C6H10BaNiO11 (Cc): calculated and measured properties

Volume: calculated: r2SCAN+U+rVV10 10.13 Å³/atom | measured: 10.39 Å³/atom (294 K, diffraction)